Calculated properties

MnB2 (manganese diboride) (space group P6/mmm) by SevenNet-0 (machine-learned potential) (remark: not the ground state) => cell volume per atom 7.5 Å³ per atom [measured: volume = 7.93 Å³/atom (diffraction)]
CdCl2-type nickelous iodide, 2D sheet, 4 layers by DFT (LDA) (remark: not the ground state) => highest spin magnetic moment among all atomic sites 1.157 μ_B
ordered HgSe0.4Te0.6 (100) (space group Imm2), 4.6 Å film by revPBE+D3 (remark: doubtful: it includes the strain energy of another functional's geometry) => surface energy 0.33 J/m²
Nb2CN (space group Pmmn), (010) surface, 6.6 Å film by DFT-PBEsol (remark: doubtful) => near-Fermi-level density of states (DOS, window half-width ≈ 0.2 eV) 0.480 states/eV per atom
InSi2NbO8 (space group I-4m2) by DFT-PBEsol => lattice constant a 6.525 Å, unit-cell parameter c 5.968 Å, crystal density 5.122 g cm⁻³, mean nearest-neighbour distance 1.708 Å
β-dimagnesium silicide (110), 11.2 Å film by SCAN => theoretical smallest valence-to-conduction band gap at the same k-point 0.709 eV [measured: bulk Mg2Si (Fm-3m): smallest direct gap = 2.17 eV (roughly, at 77 K, by reflectivity)]
Co2Fe (space group P-3m1) by DFT-PBE => lattice constant a 2.514 Å, unit-cell parameter c 6.192 Å, crystal density 8.511 g cm⁻³, mean nearest-neighbour distance 2.486 Å, minimum atomic pair distance r_min 2.473 Å
ordered Cs0.5Rb0.5CdBr3 (space group Fm-3m) by PBE+D3(BJ) => frequency of the highest optical mode at Γ in the computed cell 182.3 cm⁻¹
Ni3Nb (space group Pmmn), neutral nickel vacancy (site 1 of 2), 32-atom cell, Ni-rich by DFT-PBEsol => E_f 1.74 eV
rock salt hafnium(IV) carbide (001), 4.7 Å film by RPBE => theoretical band gap 0.00 eV
Mo2TaZrSi8 (space group C222) by PET-OMAD-S (machine-learned potential) => B0 171 GPa
ordered Ge0.5Si2.5N4 (space group I-4), neutral silicon vacancy (site 2 of 2), 56-atom cell by DFT (LDA) => total magnetic moment per cell 4 μ_B, highest spin magnetic moment among all atomic sites 0.338 μ_B
ordered SnS1.5Se0.5 (space group Cm), 2D sheet, 2 layers by DFT-r2SCAN (remark: doubtful) => electron affinity 5.13 eV
Mg3ZnTeSe3 (space group Imma) by DFT-PBEsol => conduction-band effective mass 0.51 m_e
MnP-type palladium monogermanide by DFT-r2SCAN => near-Fermi-level density of states (DOS, window half-width ≈ 0.4 eV) 0.269 states/eV per atom
TiSiO4 (titanium orthosilicate) (space group I41md), vanadium substituting for titanium, 25% V by DFT-PBE => theoretical largest energy gap near the Fermi level 0.555 eV, theoretical HOMO-LUMO gap 0.555 eV
In2AsSb (space group Cm), (010) surface, 11.4 Å film by DFT-PBEsol => surface energy 0.42 J/m²
ordered Y3Ta0.5Nb0.5O7 (space group C2/m) by DFT-PBEsol => formation energy -3.48 eV per atom
Ge4TeS3 (space group Pm-3m) by RPBE => B0 53 GPa
ScY2Sb3 (space group Immm) by DFT-PBE => formation energy -1.08 eV per atom
Cd2La3Ca3 (space group R-3m) by DFT-PBEsol => elastic stiffness coefficient c33 49.96 GPa, elastic stiffness coefficient c44 11.49 GPa, frequency of the highest optical mode at Γ in the computed cell 231.9 cm⁻¹, isotropic Poisson ratio (VRH) 0.344, longitudinal wave speed cL in a polycrystal 2.947 km/s, speed of sound (shear waves, polycrystal) 1.438 km/s
PVO4 (100) (space group I-4), 5.2 Å film by DFT-PBE => highest spin magnetic moment among all atomic sites 1.435 μ_B
In2AlP2As (space group Cm), (010) surface, 10.3 Å film by DFT (LDA) => ionization potential (IP) 5.41 eV
CuCa2O2Br2 (space group I4/mmm), 2D sheet, 2 layers by RPBE => work function φ 5.39 eV